{"compound": "In4NPSbAs", "space_group": "I-4", "method": "GGA-PBEsol", "remark": "without LO-TO splitting", "highest-frequency Γ mode without LO–TO splitting [cm⁻¹]": 477}
{"compound": "intermetallic Sc2Co2Al", "space_group": "Immm, #71", "method": "GGA-PBEsol", "remark": "without LO-TO splitting", "highest-frequency Γ mode without LO–TO splitting [cm⁻¹]": 364}
{"compound": "intermetallic TaVWRu", "space_group": "P4mm, #99", "method": "HSEsol", "remark": "without LO-TO splitting", "highest-frequency Γ mode without LO–TO splitting [cm⁻¹]": 329}
{"compound": "C2HgN2S2", "space_group": "C2/m, #12", "system": "under 2 GPa", "method": "rVV10", "remark": "without LO-TO splitting", "highest-frequency Γ mode without LO–TO splitting [cm⁻¹]": 2063, "expt.": "C2HgN2S2 (C2/m) at ambient pressure: highest zone-centre phonon = 2112 cm⁻¹ (Raman spectroscopy)"}
{"compound": "In4Ga2P3Sb3", "space_group": "Pmm2", "method": "PET-MAD-S 1.6 (machine-learned potential)", "remark": "without LO-TO splitting", "highest-frequency Γ mode without LO–TO splitting [cm⁻¹]": 322}
{"compound": "PbHg2ZnS4", "space_group": "R3m", "method": "PET-OMat-S (machine-learned potential)", "remark": "without LO-TO splitting", "highest-frequency Γ mode without LO–TO splitting [cm⁻¹]": 283}
{"compound": "Cd4S5Te2Zn3", "space_group": "R3m, #160", "system": "under biaxial strain of +1% in the (0001) plane", "method": "GGA-PBEsol", "remark": "without LO-TO splitting", "highest-frequency Γ mode without LO–TO splitting [cm⁻¹]": 318}
{"compound": "VWCN", "space_group": "Pm", "method": "GGA-PBEsol", "remark": "without LO-TO splitting", "highest-frequency Γ mode without LO–TO splitting [cm⁻¹]": 708}
{"compound": "francium copper chloride (Fr2CuCl5)", "space_group": "P4/mmm, #123", "method": "r²SCAN", "remark": "without LO-TO splitting", "highest-frequency Γ mode without LO–TO splitting [cm⁻¹]": 294}
{"compound": "Ti2RhPtSi2", "space_group": "P-6m2", "system": "on the lattice of Ti2RhPtGa2", "method": "r²SCAN", "remark": "without LO-TO splitting", "highest-frequency Γ mode without LO–TO splitting [cm⁻¹]": 301}
{"compound": "ordered In0.5Al1.5NAs", "space_group": "P3m1, #156", "system": "+2.4% [1-100]/[11-20] shear strain", "method": "r²SCAN", "remark": "without LO-TO splitting", "highest-frequency Γ mode without LO–TO splitting [cm⁻¹]": 689}
{"compound": "C54 titanium disilicide", "system": "uniaxial ε_[100] = +2.4%, ε⊥ = 0", "method": "GGA-PBEsol", "remark": "without LO-TO splitting", "highest-frequency Γ mode without LO–TO splitting [cm⁻¹]": 426}
{"compound": "Pt2S2Se4Zr", "space_group": "C2/m, #12", "method": "rVV10", "remark": "without LO-TO splitting", "highest-frequency Γ mode without LO–TO splitting [cm⁻¹]": 315}
{"compound": "Ba2H2S", "space_group": "I4/mmm, #139", "method": "HSE", "remark": "without LO-TO splitting", "highest-frequency Γ mode without LO–TO splitting [cm⁻¹]": 899}
{"compound": "intermetallic AuAl", "space_group": "Pnma, #62", "method": "vdW-DF", "remark": "without LO-TO splitting", "highest-frequency Γ mode without LO–TO splitting [cm⁻¹]": 297}
{"compound": "Ga2AlAs3", "space_group": "P3m1", "system": "+2.4% biaxial strain in the (0001) plane", "method": "GGA-PBEsol", "remark": "without LO-TO splitting", "highest-frequency Γ mode without LO–TO splitting [cm⁻¹]": 364}